First-principles data

compound	symmetry	functional	average volume per atom [Å³/atom]	experiment
Ca2MgPoO6	P2_1/c, No. 14	r²SCAN	12.4	-
Ag4SF2	P2/m, No. 10	r²SCAN	17.7	-
orthorhombic perovskite barium lead oxide	-	r²SCAN	15.8	volume 15.44 Å³/atom (diffraction)
CaCm2S4	I-42d	r²SCAN	21.9	-